First-principles data

DFT-LDA predicts that rhombohedral RuNi in R3̄m ((0001) plane strained biaxially by -1.6%) has an average DOS within approximately ±0.2 eV of the Fermi level of 1.220 states/eV per atom, a Fermi-surface average of vF of 3.874 10⁵ m/s and a strain energy per atom of 13.57 meV per atom. DFT (PBEsol) gives GaAlO3 in R3m (+0.8% biaxial strain in the (11-20) plane) a harmonic mean of the directional hole effective masses of 0.792 m0, a strain energy per atom of 1.164 meV per atom and an avg. in-plane stress (+ = tension) of 2.703 GPa. DFT (PBEsol) gives cubic Laves phase ZrMo₂ (under uniaxial strain of -1.6% in the [110] direction) an average DOS within approximately ±0.2 eV of the Fermi level of 0.544 states/eV per atom, a strain energy per atom of 2.698 meV per atom and a tension-positive uniaxial stress of -2.928 GPa. DFT (PBEsol) gives tetragonal Pt₂Ag₂AlAs in P4mm (+1% equibiaxial strain in (100), other strain components zero) an average DOS within approximately ±0.2 eV of the Fermi level of 0.556 states/eV per atom, a strain energy per atom of 2.802 meV per atom and an avg. in-plane stress (+ = tension) of 2.623 GPa. DFT-LDA gives orthorhombic TaTiSi₂ in Cmmm ((010) plane strained biaxially by -0.8%) a V/N of 14 Å3/atom. SevenNet-l3i5 (machine-learned potential) predicts that tetragonal HfZr₂Nb₂N₅ in I4mm has a single-crystal elastic constant C44 of 73.71 GPa, a VRH Poisson's ratio of 0.331, a vL (polycrystal) of 6.767 km/s, a shear sound speed (polycrystalline) of 3.400 km/s and an elastic-constant Debye temperature TD of 500.6 K. DFT (PBEsol) gives orthorhombic Ni₃Cu₃Sn₂ in Pmm2 ((001) plane strained biaxially by -0.5%) a V/N of 13 Å3/atom. DFT (PBEsol) gives rutile magnesium difluoride a V/N of 11 Å3/atom. Measurements on it find a volume of 10.87 Å³/atom (diffraction).